First-principles data

Formula; Space group; Case; Method; Result; measured
Ca₂InGa₂Si₃O₁₂F; P2₁/m; -; HSE06 hybrid DFT; calculated band gap 5.56 eV; -
Fe₃Co₂NiSi₂ (iron cobalt nickel silicide); P4₂/mcm; -; r2SCAN meta-GGA; "shear modulus 106 GPa; Young's modulus 273 GPa"; -
Li₃Ti₃Ta₂Co₅Ge₅; R3m; -; r2SCAN meta-GGA; "density 8.34 g/cm³; energy above competing phases 2 meV/atom; cohesive energy 4.81 eV/atom"; -
PtBe4Al; R-3m; (11-26) surface; r2SCAN meta-GGA; surface energy 1.83 J/m²; -
Mo₃ReC₄ (molybdenum rhenium carbide); P6̄m2; -; Meep, on r2SCAN; "wire-grid extinction ratio at 365 nm 49.4 dB; wire-grid transmittance at 365 nm 59 %"; -
CsK₂TaTe₄ (cesium potassium tantalum telluride); Pnma; -; r2SCAN+rVV10; bulk modulus 15 GPa; -
CuAlSeS; I212121; -; Boltzmann equation in r2SCAN; "share of the lattice thermal conductivity that is tunnelling between modes at 300 K by the Boltzmann equation in r2SCAN 2.39 %; ratio of the best direction's lattice thermal conductivity to the worst's at 300 K by the Boltzmann equation in r2SCAN 1.04; lattice thermal conductivity in its worst direction at 300 K by the Boltzmann equation in r2SCAN 5.00 W/(m K); mean width of the phonons, as a share of their frequency, at 300 K by the Boltzmann equation in r2SCAN 2.73 %; mean lattice thermal conductivity in r2SCAN at 300 K 5.1 W/(m K)"; -
Tl₂Si₂O₅; Pbcn; -; r2SCAN, without spin-orbit coupling, averaged at 300 K, over all directions; mean hole mass 2.11 mₑ; -
Tl-In-Pb compound TlIn₈Pb₂; C2/m; -; r2SCAN meta-GGA; net moment 0.00 μB per atom; -
Mg2Si; Fm-3m; -; r2SCAN meta-GGA; energy of formation -0.20 eV per atom; formation enthalpy -67 kJ/mol
LuCuO2; P63/mmc; (10-10) surface; r2SCAN meta-GGA; surface energy 0.92 J/m²; -
omeiite (OsAs2); Pnnm; -; r2SCAN meta-GGA; volume 17.1 Å³ per atom; volume 16.66 Å³/atom (298 K, diffraction)
Sc-Hf-Os-Ir compound Sc₃Hf₃Os₄Ir₂; Pmm2; -; r2SCAN meta-GGA; energy of formation -0.85 eV per atom; -
YIn₁₁N₁₂ (yttrium indium nitride); Cmc2₁; -; r2SCAN+rVV10; "shear modulus 52 GPa; Young's modulus 138 GPa"; -
Pt3InAs; P-6m2; (0001) surface; r2SCAN+rVV10; surface energy 1.20 J/m²; -
GaGe₂Si₂As; P2₁2₁2₁; -; r2SCANh; "electronic permittivity 11.46; lowest optical vibration at Γ 55 cm⁻¹; highest vibration at Γ, with the longitudinal shift 414 cm⁻¹"; -